[PBE+D3(BJ)] Li3AgAuH5 [Imm2]: ΘD (elastic) = 269.8 K
[MACE-MPA-0 (machine-learned potential)] orthorhombic TiNb [Cmmm]: ΘD (elastic) = 195.2 K [experimental value: TiNb (alloy, Im-3m): Debye temperature = 236 K (calorimetric, low-temperature specific heat)]
[PET-OMAD-S (machine-learned potential)] monoclinic ordered Si1.5Ge3.5C [Cm]: ΘD (elastic) = 417.2 K
[GGA-PBEsol] orthorhombic ordered CdS0.25Te0.75 [Pmm2]: ΘD (elastic) = 170.9 K
[PET-OMat-S (machine-learned potential)] B1 SiC: ΘD (elastic) = 1260 K [experimental value: SiC (phase not stated): Debye temperature = 1200 K (298 K)]
[GFN1-xTB (tight binding)] B5N3As2 [Imm2]: ΘD (elastic) = 1024 K
[PET-OMat-S (machine-learned potential)] rhombohedral ordered GaP0.6As0.4 [R3m]: ΘD (elastic) = 370.7 K
[GGA-PBE] tetragonal TaWC2 [P4/mmm], constrained to the TaNbC2 lattice: ΘD (elastic) = 529.1 K